Computed values

the Pd-Pt-Zn compound Pd3PtZn4 (I4/mmm) was studied in r2SCAN meta-GGA, where its shear modulus equals 64 GPa and its Young's modulus equals 172 GPa. aluminum sulfide (AlS) (P2/m) (temperature: 300) was studied in Boltzmann equation in r²SCAN, where its directionally averaged lattice thermal conductivity κL at 300 K from the r2SCAN phonon BTE equals 10.64 W/m·K, its lowest directional κL at 300 K (r2SCAN) equals 1.45 W/m·K, its maximum-to-minimum directional phonon thermal conductivity ratio at 300 K from the r²SCAN functional equals 13.8, its mean fractional phonon linewidth ⟨Γ/ω⟩ at T = 300 K from r²SCAN equals 0.8 % and its relative coherence contribution to the lattice thermal conductivity at 300 K (BTE, r2SCAN) equals 3.01 %. KSrNbWO6 (Pmmm) was studied in optB86b-vdW, where its ΔHf equals -2.72 eV atom⁻¹. BiCuO2 (P21/m) was studied in r2SCAN meta-GGA, where its ρ equals 7.82 g cm⁻³, its energy relative to competing phases equals 49 meV atom⁻¹ and its E_coh equals 3.91 eV atom⁻¹. AgGe2SbTe4 (R3m) was studied in r²SCAN+rVV10, where its shear modulus equals 17 GPa and its Young's modulus equals 45 GPa. Within r²SCAN+U, barium copper oxide (BaCuO2) (Cmcm) is found to have a ΔHf of -1.91 eV atom⁻¹. Within r2SCAN meta-GGA, GeRe2O6 (Pbcn) (remark: without scattering by spins) is found to have a κ_lat along the a axis at 300 K from the phonon Boltzmann equation in r2SCAN of 18.55 W/m·K, a BTE-calculated b-direction phonon thermal conductivity κph at 300 K in r2SCAN of 24.07 W/m·K, a r2SCAN BTE lattice thermal conductivity along c at 300 K of 31.70 W/m·K, an average lattice thermal conductivity κL at 300 K without isotope scattering (Boltzmann transport equation, r2SCAN) of 25.29 W/m·K and a phonon thermal conductivity κph in the direction where it is highest, from the Boltzmann equation with r2SCAN at 300 K of 31.70 W/m·K. The (001) surface plane of CaB2O4 (Pbcn) was studied in r2SCAN meta-GGA, where its IP equals 6.50 eV. Within r2SCAN meta-GGA, CaGd2BeAl2Si2O12 (I4_1/acd) (remark: the magnetic order is undecided) is found to have a maximum local magnetic moment of 6.86 μ_B, a magnetisation μ0M of 0.00 T and an energy gain of the FM state over the most stable alternative spin configuration of 0.0 meV per magnetic atom. Within r2SCAN meta-GGA, NaMgScTeSe2 (R-3m) is found to have an atomic volume of 26.0 Å³/atom. Within r²SCAN with the gap of HSE06, with independent particles, scandium titanium oxide (Sc2Ti4O11) (C2/c) is found to have a k_film(365 nm) of 0.00 and a refractive index n of the film at 365 nm of 2.59. the Li-Ga compound LiGa2 (P6_3/mmc) was studied in r2SCAN meta-GGA, where its calculated band gap Eg equals 0.00 eV. Within G0W0 with spin-orbit coupling, Sn4Si2TeSe2S5 (P1) is found to have a calculated band gap Eg of 2.27 eV. titanium tantalum nitride (TiTaN2) (P6_3/mmc) was studied in Meep, on r²SCAN, where its image contrast of the mask's dense lines equals 98.7 % and its two-pitch best-focus delta of the mask equals 6.4 nm. Within Ziman's formula (on r²SCAN's electron-phonon coupling, with PBEsol's spin-orbit correction), the Ta-Mo compound TaMo2 (Cmcm) is found to have a (1/ρ)(dρ/dT) of the phonon-limited resistivity at 300 K in r2SCAN with any SOC correction of 0.377 % per K. Within Boltzmann equation in PET-MAD, on a structure that the potential relaxed and DFT didn't, cadmium tantalum nitride (Cd2TaN3) (Cmc2_1) (temperature: 300) is found to have an average phonon thermal conductivity at 300 K from Boltzmann transport with an ML potential of 14.26 W/m·K, a lattice thermal conductivity along the most conductive direction at 300 K from the Boltzmann transport equation with a machine-learned potential of 15.44 W/m·K, a lowest principal lattice thermal conductivity (LTC) at 300 K from a phonon BTE calculation with a machine learning potential (MLP) of 13.23 W/m·K, a max/min LTC anisotropy at 300 K (MLIP-BTE) of 1.17, a direction-averaged LTC in the isotopically pure limit at 300 K (MLP-based phonon BTE) of 14.54 W/m·K and a mean ratio of phonon linewidth to phonon frequency at 300 K from the Boltzmann equation with MLIP force constants of 1.00 %. Within r2SCAN meta-GGA, Sr4Ca2V5MoO18 (P4/mmm) is found to have a polarization-dependent reflectance difference (633 nm) of 37 points, an average interband ε2 from 800 to 2500 nm of 6.5, a ⟨σ_abs⟩/V over the 700–1350 nm band for a small sphere in H₂O of 26.9 μm² per μm³ and a ⟨σ_abs⟩/V over the 400–700 nm band for a small sphere in H₂O of 6.9 μm² per μm³. Within r2SCAN meta-GGA, magnesium zinc oxide (MgZn3O4) (P3m1) is found to have a B0 of 143 GPa. Within Boltzmann equation in r²SCAN, schiavinatoite (NbBO4) (temperature: 300) is found to have a directionally averaged lattice thermal conductivity κL at 300 K from the r2SCAN phonon BTE of 38.44 W/m·K, a κ_lat along the lowest-conductivity axis (T = 300 K, BTE, r²SCAN) of 34.56 W/m·K, a ratio of largest to smallest principal lattice thermal conductivity at 300 K from the phonon Boltzmann equation at the r²SCAN level of 1.34, a mean phonon Γ/ω at 300 K (r2SCAN BTE) of 0.65 % and a relative coherence contribution to the lattice thermal conductivity at 300 K (BTE, r2SCAN) of 1.22 %. zinc vanadium oxide (ZnV2O6) (Pbcn) was studied in r²SCAN+U, where its B0 equals 162 GPa. As measured, ZnV2O6 (monoclinic ambient phase, C2/m) has a bulk modulus of 129 GPa (300 K, high-pressure synchrotron powder XRD). Within r2SCAN meta-GGA, the (012) surface plane of Mn-Fe compound Mn3Fe (Pmmm) is found to have a surface energy γ of 1.92 J m-2. rubidium copper oxide (RbCuO) (I4/mmm) (temperature: 300) was studied in r²SCAN+U, where its c-axis lattice thermal conductivity at 300 K from the Boltzmann transport equation with r2SCAN+U equals 2.06 W/m·K. Within r²SCAN+rVV10, the Ra-Pt-Bi compound RaPtBi (P-6m2) is found to have a ΔHf of -0.77 eV atom⁻¹. sodium nickel platinum oxide (Na4NiPtO4) (Pmmm) was studied in HSE06 hybrid DFT, where its calculated minimum direct band gap equals 2.96 eV. Within r²SCAN+rVV10, the (001) surface plane of CdIn2SiAs4 (I-42m) is found to have a surface energy γ of 0.89 J m-2. cadmium zinc sulfide (CdZn3S4) (I-42m) (temperature: 300) was studied in Boltzmann equation in PET-MAD, on a structure that the potential relaxed and DFT didn't, where its ratio of coherences' conductivity κC to total lattice thermal conductivity at 300 K (Boltzmann equation, machine-learned force field) equals 0.96 %, its four-phonon scattering fraction for heat-carrying phonons at 300 K (BTE, MLIP) equals 17.1 %, its mean free path above which phonons carry half of the heat at 300 K (Boltzmann transport, machine-learned potential) equals 231.4 nm, its 300 K lattice thermal conductivity (LTC) along a from the Peierls–Boltzmann equation using a machine-learned potential equals 13.86 W/m·K, its bb component of the lattice thermal conductivity tensor at 300 K (BTE with MLIP force constants) equals 13.86 W/m·K and its c-axis κ_lat at 300 K from Boltzmann transport with a machine-learned force field equals 12.24 W/m·K. In3As2Te (P-3m1) (spin-orbit: if heavy) was studied in Ziman's formula (on r²SCAN's electron-phonon coupling, with PBEsol's spin-orbit correction), where its (1/ρ)(dρ/dT) of the phonon-limited resistivity at 300 K in r2SCAN with any SOC correction equals 0.349 % per K. Within r²SCAN's bands fitted to HSE06's (with spin-orbit coupling), dimorphite (As4S3) (temperature: 600, bands: hse06, doping: 21) is found to have an Eg used (HSE06+SOC, < 0 for band overlap) of 2.77 eV. Within r2SCAN meta-GGA, barium zirconium titanium oxide (Ba8Zr7TiO24) (Pm-3m) is found to have a shear modulus of 102 GPa and a Young's modulus of 254 GPa. Within r2SCAN meta-GGA, MgHf2CoNi2Sb3 (I-4m2) is found to have a calculated band gap Eg of 0.31 eV. Within r²SCAN+rVV10, Al4Sb3As (P-43m) is found to have a ΔHf of -0.30 eV atom⁻¹. inverse perovskite Ba3GeO (Pnma) was studied in r²SCAN, of the electrons alone, at long wavelengths, where its birefringence magnitude equals 0.043 and its n equals 3.691.